Crystal; Symmetry; System; Theory; Remark; Result; observed
PbGa2Mn5; I-4m2, no. 119; -; HSE06; not the ground state; "D(E) averaged from about 0.4 eV below to about 0.4 eV above EF 0.395 states/eV per atom; maximum atom-resolved spin moment 4.536 μ_B"; -
chalcopyrite-type zinc germanium phosphide; -; -1.5% biaxial strain in the (110) plane; vdW-DF2; -; cell volume per atom 22.0 Å^3/atom; unstrained ZnGeP2 (I-42d): volume 20.05 Å³/atom (diffraction)
AgYTe2; P-3m1, no. 164; -; SCAN; -; cell volume per atom 28.5 Å^3/atom; -
VTiHfSe6; P3m1, no. 156; -; PBEsol+SOC; -; calculated E_gap 0.00 eV; -
full-Heusler Co2MnGe; -; -0.8% biaxial strain in the (001) plane; r2SCAN; -; magnetization M 1.26 μ_B/atom; unstrained Co2MnGe (L2_1, Fm-3m): saturation moment per atom 1.21 μB
In3GaP2Sb2; Amm2, no. 38; -; HISS; -; calculated E_gap 0.64 eV; -
TeS3O8; C2, no. 5; -; HSE06; -; "calculated smallest valence-to-conduction band gap at the same k-point 3.749 eV; hole effective mass (harmonic mean over directions) 3.688 m_0"; -
Hg2Cd2MgTe5; Imm2, no. 44; +1.5% biaxial strain in the (001) plane; r2SCAN; -; "energy relative to the unstrained structure 1.768 meV per atom; mean in-plane stress σ∥ (positive = tensile) 0.555 GPa"; -